Computed values

r2SCAN+D3(BJ)-ATM gives Va(In)⁰ (next to 1 As and 3 P) in In₃Ga₃P₂As₄ [P3m1, no. 156] (relative to the pure elements, supercell of 48 atoms) (remark: doubtful) a formation energy of 4.15 eV.
r2SCAN predicts that CaYAuSn [F4̄3m, no. 216] has a V/N of 25.4 Å³/atom.
HSEsol predicts that a MnNi₂(001) slab [I4₁/amd, no. 141] (21.5-Å-thick slab) has an electron work function of 4.48 eV.
r2SCANh gives ZrI₂Cl [Amm2, no. 38] (remark: doubtful) a calculated largest gap near E_F of 0.945 eV.
r2SCAN gives a thin (0001)-oriented layer of IrZn₂Ge (≈8-Å-thick layer with the outermost Zn substituted by Cu, indices in the ordered crystal's lattice basis) a D(E) averaged from about 0.2 eV below to about 0.2 eV above E_F of 0.458 states/eV per atom.
r2SCAN gives Va(Ru)⁰ (site 1 of 3) in Ru₃IrCu₂Al₆ [P4mm, no. 99] (48 atoms per supercell) an average displacement of first-nearest-neighbor atoms away from the defect site of -0.004 angstrom and a displacement d_max of the most displaced host atom of 0.033 angstrom.
r2SCAN gives Va(Al)⁰ in Pt₈PdAl₂ [P1̄, no. 2] (33 atoms per supercell) a D(E) averaged from about 0.4 eV below to about 0.4 eV above E_F of 0.748 states/eV per atom.
r2SCAN predicts that a Pt₅Sn(010) slab [Cmmm, no. 65] (11.9-Å-thick slab) has an average nearest-neighbor distance of 2.756 angstrom, a distance between the top and bottom atomic planes of the slab of 9.714 angstrom and a minimum distance between any two atoms of 2.739 angstrom.
PBEsol predicts that a neutral S-on-Ag antisite in Ag2Ti2HfS6 [P-31m] (33-atom cell) has a D(E) averaged from about 0.4 eV below to about 0.4 eV above E_F of 0.458 states/eV per atom.
PBEsol+DMFT predicts that Fe8Al2Si [C2/m] has a maximum dynamically screened moment of a d shell in the paramagnetic state of 1.799 Bohr magnetons and a maximum short-time (τ = 0) d-shell moment of 2.304 Bohr magnetons.
r2SCAN+D3(BJ) gives a CsTeSe₃(001) slab [P2₁/c, no. 14] (6.5-Å-thick slab) a surface energy of 0.27 J/m^2.
SevenNet-l3i5 (machine-learned potential) gives FePd₃ [R3̄m, no. 166] an E_form of -0.08 eV per atom. When FePd3 (Pm-3m) is measured, the formation enthalpy is -63.99 kJ/mol (high-temperature direct synthesis calorimetry).
PBEsol predicts that a neutral O vacancy (next to 2 Ru and 1 W) in RuWO5 [Amm2] (28-atom cell) has a D(E) averaged from about 0.4 eV below to about 0.4 eV above E_F of 0.280 states/eV per atom.
HSE06 gives the (110) surface plane of Pd₂Si (dipalladium silicide) [Fm3̄m, no. 225] (12.0-Å-thick slab) (remark: doubtful: it includes the strain energy of another functional's geometry) a surface energy of 1.07 J/m^2.
HISS gives a freestanding sheet of ZrS₂ (zirconium(IV) sulfide) [R3̄m, no. 166] (2L) a calculated bandgap energy of 2.31 eV. In the lab, bulk ZrS2 (P-3m1) shows a band gap of 1.82 eV.
LDA predicts that Cs₂HfBr₂Cl₃I [Fmm2, no. 42] (remark: doubtful) has an average electron effective mass of 1.46 m0.
MS1 gives N(O) (1-fold site) in SrCaS₂O₈ [P3̄m1, no. 164] (sublattice concentration 1/24) (remark: doubtful: it includes the strain energy of another functional's geometry) a substitution energy of 5.30 eV.
HSE06 gives a BaLa₂SnO₆(001) slab [P2₁/c, no. 14] (13.1-Å-thick slab) an average nearest-neighbor distance of 2.172 angstrom, a distance between the top and bottom atomic planes of the slab of 12.60 angstrom and a minimum distance between any two atoms of 2.023 angstrom.
EAM (force field) predicts that a ZrAgAl(112̄0) slab [P6₃/mmc, no. 194] (4.5-Å-thick slab) has a surface energy of 1.07 J/m^2.
SevenNet-0 (machine-learned potential) gives Mo₂CrRuN₄ [P3m1, no. 156] (remark: doubtful: the cell is unstable against strain in DFT) a bulk modulus B_0 of 342 GPa.
HSE06 predicts that CaMg₂La [Fm3̄m, no. 225] has a D(E) averaged from about 0.4 eV below to about 0.4 eV above E_F of 0.691 states/eV per atom.
rVV10 predicts that Br(Se) (site 1 of 4) in Sc₂GeSe₄ [R3m, no. 160] (sublattice concentration 1/16) has a substitution energy of -0.44 eV.
OFR2 predicts that Ta(Ru)⁰ (next to 4 Ta and 4 Ti) in Ti₃Ta₂NbRu₆ [P3̄m1, no. 164] (36 atoms per supercell) has a D(E) averaged from about 0.4 eV below to about 0.4 eV above E_F of 0.856 states/eV per atom.
HSE12s gives a BaPd₂Sb₂(100) slab [P4/nmm, no. 129] (4.7-Å-thick slab) (remark: doubtful: it includes the strain energy of another functional's geometry) a surface energy of 0.59 J/m^2.